r2SCAN run on RuNiCo2Si8 [Pmm2, No. 25] finished: average DOS within approximately ±0.4 eV of the Fermi level = 0.319 states/eV per atom
r2SCAN run on TiTaNbCo9 [Amm2] (remark: doubtful: the average over energy may be far from the value at the Fermi level itself, and can even change the other way) finished: average DOS within approximately ±0.4 eV of the Fermi level = 0.727 states/eV per atom
r2SCAN run on BiSn5Cu3Au3 [P3m1, No. 156], +2.4% (0001) biaxial strain finished: average DOS within approximately ±0.4 eV of the Fermi level = 0.362 states/eV per atom, elastic strain energy = 10.82 meV/atom, mean biaxial stress (tension positive) = 3.466 GPa
PBE run on MnNbP [Pnma, No. 62] finished: average DOS within approximately ±0.4 eV of the Fermi level = 0.812 states/eV per atom, spin polarisation of the electronic states near the Fermi level = -40.47 %, max. atomic spin moment ms = 1.154 μB; vs experiment: ordered moment = 1.2 μB (for Mn)